Computed values

Q: What does r²SCAN give for PtSnTe (210) (#198) (Te-terminated, with Pt beneath)?
A: The Δz of surface Te (positive away from the slab center) is 0.22 angstrom.

Q: What does r²SCAN give for a V_{Mn}^0 center in MnSc2Se4 (#227) (Mn-rich conditions)?
A: The E_form is 3.25 eV.

Task: estimate the r2SCAN+rVV10 result for a (001) slab of tellurium trioxide (TeO3) (#12) (terminated by 3 O, with 2 Te beneath, from the bulk band edges).
Answer: E_vac − E_CBM 6.67 eV

Q: What does r²SCAN give for filled skutterudite UFe4P12 (110) (terminated by 2 P, with Fe2P2 beneath and, on the other side, P-terminated, with 2 P beneath)?
A: The average surface formation energy is 1.80 J/m2 and the isotropic part of the mean tensile surface stress is -0.1 N/m.

Q: What does HSE06 give for MgZnSe2 (01-18) (#160) (MgZnSe2-terminated, with MgZnSe2 beneath, from the bulk band edges)?
A: The E_vac − E_CBM is 3.80 eV.

Q: What does r²SCAN give for Ca at infinite dilution in Mn2CoGe (#44) (remark: it replaces Mn; with a chemical potential of -0.17 eV for the replaced atom)?
A: The solution energy relative to the elemental solute is 1.47 eV.

Task: estimate the r²SCAN result for the random-alloy phase of Bi2O2.625S0.375 (#14) (remark: The cell didn't keep the structure that is given, since its atoms moved up to 1.0 Å from their sites, so its values are those of a distorted form).
Answer: E_form -1.13 eV atom⁻¹

Task: estimate the r2SCAN+rVV10 result for InSn2SbTe5 (#36).
Answer: calculated smallest direct gap 1.13 eV and calculated band gap including spin-orbit coupling 0.69 eV

Task: estimate the r2SCAN with HSE06 band edges result for interstitial H in LaHPo (P-6m2).
Answer: (+1/-1) transition level above the valence band 1.60 eV and (+1/-1) transition level below the conduction band 0.63 eV

Q: What does r²SCAN give for the random-alloy phase of Mg0.75Cr0.25S (#225)?
A: The E_form is -1.44 eV atom⁻¹.

Q: What does r2SCAN with HSE06 band edges give for Mo on Hf's site in HfO2 (Pca21)?
A: The (+2/+1) double donor level above the valence band is 2.31 eV, the (+2/+1) double donor level below the conduction band is 3.78 eV, the (+1/0) donor level above the valence band is 2.60 eV, the (+1/0) donor level below the conduction band is 3.48 eV, the (0/-1) acceptor level above the valence band is 3.89 eV and the (0/-1) acceptor level below the conduction band is 2.19 eV.

Task: estimate the r2SCAN with HSE06 band edges result for a Mg_{Al} center in grossite (calcium dialuminate) (Wyck. 8f, x/a = 0.12, y/b = 0.44, z/c = 0.74) (remark: further charges may be stable).
Answer: (0/-1) acceptor level above the valence band 1.87 eV and (0/-1) acceptor level below the conduction band 3.95 eV

Task: estimate the r2SCAN with HSE06 band edges result for a Ho_{Ca} center in Sr6CaHf(BO3)6 (#148).
Answer: number of unpaired electrons outside 4f shells in charge state +1 0.00, number of unpaired electrons outside 4f shells in charge state 0 1 and number of unpaired electrons outside 4f shells in charge state -1 0.00

Task: estimate the HSE06 on a learned potential's paths result for migration of the neon interstitial in neon (Ne) (#225) (path: the easiest).
Answer: diffusion energy barrier 0.02 eV

Q: What does r2SCAN with HSE06 band edges give for a S_{F} center in trigonal potassium hexafluorogermanate (remark: further charges may be stable)?
A: The (+3/+1) transition level above the valence band is 2.34 eV, the (+3/+1) transition level below the conduction band is 6.40 eV, the (+1/0) donor level above the valence band is 3.54 eV, the (+1/0) donor level below the conduction band is 5.21 eV, the (0/-1) acceptor level above the valence band is 5.52 eV and the (0/-1) acceptor level below the conduction band is 3.23 eV.

Q: What does r²SCAN give for a V_{Ge}^0 center in Hf3Ge2 (#127) (Ge-rich conditions)?
A: The defect formation energy (no ionic relaxation) is 3.51 eV.

Task: estimate the DD-RSH-CAM result for a V_{As} center in lanthanum diarsenide (LaAs2) (#14) (Wyck. 4e, frac. coords [0.46, 0.15, 0.67]) (remark: further charges may be stable).
Answer: (+1/0) donor level above the valence band 0.24 eV and (+1/0) donor level below the conduction band 0.01 eV

Q: What does r2SCAN+rVV10 give for the random-alloy phase of ZrSe2.25S0.75 (#11)?
A: The mean atomic volume is 23.4 Å³/atom.

Q: What does r2SCAN+U give for the (01-1) surface of SrNi2(PO4)2 (P-1) (ending in O over O and O, from the bulk band edges)?
A: The E_vac − E_CBM is 3.33 eV.

Task: estimate the r²SCAN result for Ta4Fe4Si7 (110) (#139) (terminated by 3 Si, with 4 Fe beneath).
Answer: work function 4.70 eV

Q: What does r²SCAN give for Ti3N (0001) (#182) (terminated by half a plane of N, with 3 Ti beneath)?
A: The direction-averaged surface stress (tensile positive) is 1.0 N/m.

In the lab, Al2O3 (phase not stated) shows a mean surface energy of 0.905 J/m² (polycrystal).
Q: What does r²SCAN give for Rh2O3(II)-type alumina (101) (O-terminated, with Al beneath)?
A: The surface energy is 1.97 J/m2.

Task: estimate the HSE06 result for a Nb_{Ti} center in Ba4Ti3O10 (#42) (on the 4a site, fractional coordinates 0, 0, 0.49) (remark: further charges may be stable).
Answer: (+1/0) donor level above the valence band 3.56 eV and (+1/0) donor level below the conduction band 0.28 eV

Task: estimate the r²SCAN result for 6H-perovskite Ba3MgIr2O9 (11-20) (terminated by 3 O, with Ba3MgIr2O3 beneath).
Answer: direction-averaged surface stress (tensile positive) -0.2 N/m

Task: estimate the r²SCAN result for Zr5S8 (10-11) (#166) (terminated by half a plane of S, with 2 Zr beneath).
Answer: work function 5.37 eV

Task: estimate the r²SCAN result for the random-alloy phase of B0.969Mo0.031P (#216).
Answer: E_form -0.41 eV atom⁻¹

Q: What does HSE06 give for a V_{S} center in chalcopyrite silver indium sulfide (#122) (remark: further charges may be stable)?
A: The (+2/0) transition level above the valence band is 0.58 eV and the (+2/0) transition level below the conduction band is 0.95 eV.

Experiment gives Ti5Si3 (P63/mcm) a formation enthalpy of -592 kJ/mol (high-temperature direct synthesis calorimetry).
Q: What does r²SCAN give for hexagonal pentatitanium trisilicide?
A: The E_form is -0.80 eV atom⁻¹.

Task: estimate the r²SCAN result for the (01-12) surface of Sr4RuO6 (R-3c) (ending in O over 2 Sr, from the bulk band edges).
Answer: E_vac − E_CBM 2.45 eV

Q: What does r²SCAN give for the (10-1) surface of AgP2 (P21/c) (ending in Ag over P, from the bulk band edges)?
A: The E_vac − E_CBM is 3.89 eV.

Q: What does HSE06 give for the (H_{i} + Mg_{Si}) complex in α-quartz silica (remark: Mg_Si–H_i(-3) is lower with its parts further apart; the host may rearrange around Mg_Si–H_i(-3); Mg_Si–H_i(-3) may not be converged)?
A: The metastable (-2/-3) triple acceptor level above the valence band is 6.17 eV and the metastable (-2/-3) triple acceptor level below the conduction band is 1.61 eV.

Q: What does HSE06 give for a H_{i} center in SrBi2O4 (#12)?
A: The (+1/-1) transition level above the valence band is 3.40 eV and the (+1/-1) transition level below the conduction band is 0.38 eV.